Calculated properties

TaLaO₄ [P4/mmm], lattice parameters set to LuTaO₄ values / HSE06 / calculated band gap: 2.92 eV
ilmenite BiNaO₃, sheared by +3.6% between the [112̄0] and [11̄00] axes / HSE06@PBE / calculated band gap: 2.57 eV; vs expt.: unstrained BiNaO3 (R-3): optical gap = 2.6 eV (at an unstated temperature)
rhombohedral AlLaO₃ / PBE / calculated band gap: 4.05 eV; vs expt.: band gap = 5.6 eV (perovskite)
GeSb2Te4, sheet / PBE / calculated band gap: 0.76 eV
Li5AsO [F-43m] / PBE0@PBE / calculated band gap: 1.73 eV
Ti₈Si₅Ge₃ [Pm], +2% equibiaxial strain in (001), other strain components zero / PBE / calculated band gap: 0.00 eV
SiO₂ [I4/mmm], under 6 GPa pressure / HSE06@PBE / calculated band gap: 7.19 eV; vs expt.: SiO2 (phase not stated) at ambient pressure: band gap = 8.95 eV
cubic TiBaO₃ [Pm3̄m] / GW (G0W0@PBEsol) / calculated band gap: 3.11 eV; vs expt.: band gap = 3.41 eV (thermal gap from high-temperature equilibrium conductivity (above 600 C), conductivity minimum vs PO2)
NiFe₇ [Im3̄m], biaxially strained by -0.8% in the (111) plane / PBE / calculated band gap: 0.00 eV
MoSTe [R3m] / GW (G0W0@PBEsol) / calculated band gap: 0.66 eV
GaIn₃N₄ [P1], Cm site ordering, fraction of unlike pairs = 42% / HSE06 / calculated band gap: 1.02 eV
WNbP2Br2 [P-6m2], +1.6% biaxial strain in the (0001) plane, other dimensions held / r2SCAN+rVV10 / calculated band gap: 0.00 eV
W3MoSe6Te2 [Pm], -0.8% biaxial strain in the (001) plane / HSE06@PBE / calculated band gap: 1.20 eV
rock-salt InN, lattice parameters set to HfN values / PBE / calculated band gap: 0.51 eV; vs expt.: unstrained InN (wurtzite, P63mc): band gap = 0.7 eV (298 K, approximate)
Al₄SbAs₃ [P4̄3m], +1.5% equibiaxial strain in (001), other strain components zero / HSE06@PBE / calculated band gap: 1.26 eV
In₂CdAg₂S₅ [P3m1] / LDA / calculated band gap: 0.00 eV
Mo₂S₃Se, 2D form / LDA / calculated band gap: 1.53 eV
ZrGeSi₂O₈ [C2], biaxially strained by -1.5% in the (100) plane / PBE / calculated band gap: 4.50 eV
In₆ZnGeN₈ [P3m1], sheared by +2.25% between the [11̄00] and [0001] axes / PBE / calculated band gap: 0.00 eV
Al₂GaN₃ [Cmc2₁], biaxially strained by -1.6% in the (001) plane / HSE06@PBE / calculated band gap: 4.83 eV; vs expt.: Al2GaN3 (alloy, P63mc): band gap = 4.87 eV (film, optical transmittance and reflectance)
Hg₅S₄Se [R3m] / vdW-DF-cx / calculated band gap: 0.00 eV
Zn₃SSe₂ [P3m1] / PBE / calculated band gap: 1.25 eV
In₂ZnSe₄ [Aem2] / PBEsol / calculated band gap: 0.84 eV; vs expt.: In2ZnSe4 (defect chalcopyrite, I-4): band gap = 1.82 eV (photoelectric)
Co3PtSi4 [R3], +2.25% shear strain between [11-20] and [0001] / PBE / calculated band gap: 0.00 eV
ZnHgSe₂ [P6₃mc] / PBE0 / calculated band gap: 1.10 eV
Fe₃MoLi₄P₄ [Amm2], biaxially strained by -2% in the (100) plane / PBE / calculated band gap: 0.00 eV
GeO [P4/nmm] / GW (G0W0@PBE) / calculated band gap: 1.31 eV
Mo₄S₃Se₅ [P3m1] / HSE03 / calculated band gap: 0.91 eV
WHfC₂ [R3̄m] / PBE / calculated band gap: 0.00 eV
BiScY₂O₆ [R3] / PBEsol0 / calculated band gap: 4.87 eV
Al₄GeSiS₁₀ [Pmn2₁], biaxially strained by +0.8% in the (001) plane / HSE06@PBE / calculated band gap: 2.94 eV
MnAuNiIn [F-43m] / LDA / calculated band gap: 0.00 eV